First-principles data

| Compound | Space group | System | Functional | Volume per atom [A^3/atom] | observed |
|---|---|---|---|---|---|
| ordered In0.8Al0.2P | R3m | ε_[0001] = +1%, uniaxial | GGA-PBEsol | 24.5 | - |
| BrCl2CsPb perovskite | P4/mmm | ε_[001] = +2.25%, uniaxial | GGA-PBE | 40.2 | - |
| SiGe7 | P-43m | +1.6% biaxial strain in the (111) plane | GGA-PBEsol | 23.1 | - |
| AlNi6Pt | P4/mmm | - | GGA-PBEsol | 11.3 | - |
| C2N2Ta3W | Cm | - | GGA-PBEsol | 10.7 | - |
| Al2Ge3N8Zn3 | Cmm2 | at 7.5 gigapascals | SevenNet-0 (machine-learned potential) | 11.2 | - |
| AlFeLa2O6 | P4/mmm | - | PET-OMat-S (machine-learned potential) | 11.3 | - |
| Ba2FeNbO6 | P4/mmm | biaxially strained by +1.5% in the (001) plane | MACE-MPA-0 (machine-learned potential) | 14.2 | - |
| ordered Ta0.2Nb0.8P | Amm2 | - | r²SCAN | 16.0 | - |
| Li8O6V | R-3 | biaxially strained by +1.5% in the (0001) plane | CHGNet 0.3.0 (machine-learned potential) | 8.6 | - |
| Mo3Se8V | Imm2 | - | rev-vdW-DF2 | 20.3 | - |
| ordered AgI0.5Br0.5 | Imm2 | - | GGA-PBE | 27.1 | - |
| zinc-blende AlAs | F-43m | ε_[111] = -1.5%, uniaxial | GFN1-xTB (tight binding) | 21.6 | unstrained AlAs (F-43m): volume = 22.67 Å³/atom (diffraction) |
| AgK5Se3 | P-62m | biaxially strained by -1.5% in the (0001) plane | PET-OMat-S (machine-learned potential) | 36.7 | - |
| In5GaPAs5 | P3m1 | - | GGA-PBEsol | 26.9 | - |
| AlCoNi | I4mm | ε_[110] = +3%, uniaxial | GGA-PBE | 11.8 | - |
| Ge7C | P3m1 | - | GGA-PBEsol | 20.2 | - |
| Ga5AlP5Sb | P3m1 | - | r²SCAN | 21.6 | - |
| stannite Cu2Se4SnZn | - | ε_[100] = +1.6%, uniaxial | r²SCAN | 23.2 | unstrained Cu2Se4SnZn (I-42m): volume = 22.93 Å³/atom (diffraction) |
| GaInO3 | R32 | - | PET-MAD-S 1.6 (machine-learned potential) | 11.1 | GaInO3 (P63/mmc): volume = 11.42 Å³/atom (diffraction) |
| Cs2MnO4Tl2 | P21/m | - | PBE+U | 23.6 | - |
| AgLi7O4 | P2/m | - | MACE-MPA-0 (machine-learned potential) | 13.4 | - |
| AsBi2In2Ti | P-6m2 | at 1 gigapascals | DFT-LDA | 30.9 | - |
| sulvanite (Cu3S4V) | - | - | MACE-MPA-0 (machine-learned potential) | 20.1 | volume = 19.59 Å³/atom (diffraction) |